With DFT-PBEsol, we obtain for the (010) surface of SnGeO4 (P21/c) (9.3 Å film) a mean NN distance of 1.900 Å, a vertical distance between the film's topmost and bottommost nuclei of 8.998 Å and a smallest interatomic separation of 1.826 Å.

With DFT-PBE, we obtain for the (110) surface of zinc-blende ZnS (F-43m) (3.9 Å film) a conduction band minimum below the vacuum level of 3.31 eV. Experimentally, the (110) surface of ZnS (F-43m) has an electron affinity of 3.8 eV ((110) face, photoemission ionisation energy minus band gap).

With PBE+D3(BJ), we obtain for Mo3Se2S4 (P1) a computed min. direct gap of 1.019 eV.

Calculations on CuZnSTe (R3m) with DFT-PBEsol yield an average volume per atom of 21.6 Å^3/atom.

With DFT-PBE, we obtain for a freestanding sheet of tungsten molybdenum sulfide WMo3S8 (Cm) (layer count 2) (remark: doubtful) an IP of 5.32 eV.

With DFT-r2SCAN, we obtain for the ruthenium tungsten oxide RuWO5 (Amm2) ((100) biaxial strain ε∥ = +0.75%, ordered-cell indexing) (remark: doubtful: the average over energy may be far from the value at the Fermi level itself, and can even change the other way) a density of electronic states g(E) within roughly 0.4 eV on either side of the Fermi level of 0.237 states/eV per atom.

With WC, we obtain for AlB2-type TiB2 (P6/mmm) a density of electronic states g(E) within roughly 0.4 eV on either side of the Fermi level of 0.134 states/eV per atom.

With HSE06@PBE, we obtain for a (110)-oriented gallium phosphide surface (13.5 Å thick) a conduction band minimum below the vacuum level of 4.15 eV. Measurements on it find an electron affinity of 3.74 eV ((110) face, photoemission ionisation energy less the band gap).

With HSEsol, we obtain for a neutral Si_Ti center in TiSiN2O (P1) (30 atoms per supercell) a computed maximum bandgap in the neighbourhood of the Fermi energy of 3.811 eV and a computed ε(lowest unoccupied) − ε(highest occupied) of 3.811 eV.

With DFT-PBEsol, we obtain for In3Al3Sb2P2As2 (Cm) an electron band mass of 0.09 m₀.

With HSE06+D3(BJ), we obtain for a neutral N-on-Al antisite in a sheet of AlN (32-atom cell) (remark: doubtful: the k-mesh, or the interpolation on it, may be too coarse) a conduction band minimum below the vacuum level of 2.49 eV.

With GW (G0W0@PBE), we obtain for In2Al2P3As (Pmm2) a computed band gap of 1.82 eV.